Calculated properties

ZnBa$_{2}$N$_{2}$ (space group I4/mmm) was studied in Boltzmann equation in r²SCAN, where its proportion of κ$_{L}$ due to wave-like phonon tunnelling at 300 K (Boltzmann equation, r2SCAN) equals 6.52 %, its r2SCAN Boltzmann-transport lattice thermal conductivity anisotropy (highest/lowest direction) at 300 K equals 1.24, its lowest principal lattice thermal conductivity at 300 K from the phonon Boltzmann equation with r2SCAN force constants equals 2.63 W m⁻¹ K⁻¹, its mean ratio of phonon line width to phonon frequency at 300 K (DFT-BTE, r2SCAN) equals 4.34 % and its avg. lattice thermal conductivity (LTC) at 300 K with the r2SCAN meta-GGA equals 2.8 W m⁻¹ K⁻¹. Zr$_{3}$N$_{2}$ (space group R$\bar{3}$c) was studied in r2SCAN, where its avg. imaginary dielectric constant from band-to-band transitions (800–2500 nm) equals 31.1, its average 700–1350 nm optical absorption per particle volume for a small spherical nanoparticle in water equals 7.0 μm² per μm³ and its average 400–700 nm optical absorption per particle volume for a small spherical nanoparticle in water equals 17.6 μm² per μm³. Within G0W0 from r²SCAN (with r²SCAN's spin-orbit coupling added), WLu$_{6}$O$_{12}$ (space group R$\bar{3}$) is found to have a calculated direct QP gap minus fundamental QP gap (G_0W_0, SOC included) of 0.09 eV. InCd$_{2}$NaTe$_{4}$ (space group I$\bar{4}$2m) was studied in PBEsol, with HSE06's band energies, where its acoustic phonon contribution to electron resistivity (to the nearest 5%) equals 0.00 %, its electron momentum relaxation time equals 54 fs, its electron mobility μ$_{e}$ along the most favorable axis, from full electron–phonon matrix elements equals 660 cm2/V·s, its magnitude of the Seebeck coefficient at an electron concentration of 10¹⁸ cm⁻³ in that model equals 240 μV/K, its conduction-band density-of-states mass from the HSE06 band structure equals 0.14 m_e and its electron mobility perpendicular to the c axis in a tetragonal, trigonal or hexagonal crystal equals 630 cm2/V·s. Within HSE06, ZnGaAlO4 (space group Imma) is found to have a calculated E$_{gap}$ of 5.1 eV. Within r²SCAN+rVV10, Pr$_{4}$AsSe$_{3}$ (space group I4/mmm) is found to have a volume per atom of 27 Å^3/atom. Within r²SCAN, from the optical spectrum, Zn$_{17}$Mg$_{2}$ (space group R$\bar{3}$m) is found to have an intraband plasma frequency of 6.19 eV. CaCuSn (space group Imm2) was studied in r²SCAN, for the best-conducting or the mean polarisation (remark: above a zero of ε1 at 1.33 eV that is too damped to count), where its lowest plasmon resonance energy (max-conductivity or avg. polarization) equals 12.78 eV. Within Boltzmann equation in the hybrid HSE06, Ga$_{2}$SrTe$_{4}$ (space group Cccm) is found to have a relative coherence contribution to the lattice thermal conductivity at 300 K (BTE, HSE06) of 5.98 %, a κ$_{L}$ anisotropy (max/min) at 300 K from the HSE06 phonon BTE of 2.11, a min. principal κ$_{L}$ (300 K, BTE, HSE06) of 1.01 W m⁻¹ K⁻¹, a mean relative phonon linewidth at 300 K (BTE, HSE06) of 1.75 % and an average lattice thermal conductivity at 300 K (HSE06) of 1.38 W m⁻¹ K⁻¹. Within Boltzmann equation in r²SCAN+U, FeS2O6 (space group P-1) is found to have a wave-like tunneling fraction of the lattice thermal conductivity at 300 K from the Boltzmann transport equation with r2SCAN+U of 15.05 % and a mean phonon Γ/ω at 300 K (r2SCAN+U BTE) of 3.85 %. double perovskite MoNiBa$_{2}$O$_{6}$ (space group Fm$\bar{3}$m) (temperature: 300) was studied in Boltzmann equation in r²SCAN+U (remark: without scattering by spins), where its average lattice thermal conductivity at 300 K from the Boltzmann transport equation with r2SCAN+U equals 6.57 W m⁻¹ K⁻¹, its lowest directional κ$_{L}$ at 300 K (r2SCAN+U, phonon BTE) equals 6.57 W m⁻¹ K⁻¹ and its r2SCAN+U Boltzmann-transport phonon thermal conductivity anisotropy factor (highest/lowest direction) at T = 300 K equals 1.00. LaCrTeO6 (space group P-31c) (temperature: 300) was studied in Boltzmann equation in PBEsol, where its phonon ⟨Γ/ω⟩ at 300 K (PBEsol, BTE) equals 1.10 % and its relative contribution of phonon coherences to the lattice thermal conductivity at 300 K (BTE, PBEsol) equals 4.73 %. Within r2SCAN, Au$_{7}$Ag$_{2}$ (space group P$\bar{3}$1m) is found to have a net magnetization of 0.0 μB per atom. The (10-10) surface of ZrTi2N (space group P63/mmc) was studied in r2SCAN, where its E$_{surf}$ equals 1.9 J/m^2. Within r²SCANh, Al$_{2}$InP$_{3}$ (space group Imm2) (remark: without LO-TO splitting) is found to have a highest-frequency Γ mode without LO–TO splitting of 447 cm-1. Within AMSET without the carriers' screening of phonons (r²SCAN's bands fitted to HSE06's, with spin-orbit coupling), FeAsTe (space group P21/c) is found to have a polar optical phonon (POP) fraction of intrinsic electron scattering at 600 K of 80 %, a best-to-worst-axis S²σ ratio at 600 K from AMSET, at the electron concentration that maximizes the best-axis S²σ of 4.4, an n-type PF_max at 600 K (AMSET, best axis) of 141.8 μW/(cm K²), an electrical conductivity σ calculated with AMSET for 10¹⁹ cm⁻³ electron doping at 600 K of 22 S/cm and an electron mobility at n = 10¹⁹ cm⁻³ and 600 K (AMSET) of 14 cm2/V·s. Within Ziman's formula (on r²SCAN's electron-phonon coupling, with PBEsol's spin-orbit correction), LuB$_{2}$C$_{2}$ (space group P4/mbm) is found to have a temperature coefficient of the phonon-limited resistivity at 300 K (r2SCAN, with any spin-orbit correction) of 0.459 % per K. Within r²SCAN+rVV10, LaRhGa4 (space group Pmma) is found to have a net magnetization of 0.0 μB per atom. Within r2SCAN, GaMnFe$_{2}$ (space group P4/mmm) is found to have a ΔH$_{f}$ of -0.1 eV per atom. Within r2SCAN, Hf3C2N (space group Immm) is found to have a volume per atom of 12 Å^3/atom. CePtGa (space group Pnma) was studied in r²SCAN+rVV10, where its volume per atom equals 20 Å^3/atom. famatinite-type Cu$_{3}$SbSe$_{4}$ was studied in r2SCAN, where its ΔH$_{f}$ equals -0.2 eV per atom. Measurements on it find a formation enthalpy of -178.6 kJ/mol (powder, 298 K, EMF). Within r2SCAN, the (102) facet of Zr$_{2}$Hf$_{3}$Si$_{4}$ (space group P4$_{1}$2$_{1}$2) is found to have an E$_{surf}$ of 2.2 J/m^2. Within HSE06, Y3MoO6 (space group Ia-3) is found to have a calculated minimum direct energy gap of 2.80 eV, a calculated E$_{g}$ (with SOC) of 2.78 eV, a ρ of 5.41 g/cc and an energy above the convex hull of competing phases of 86 meV atom⁻¹.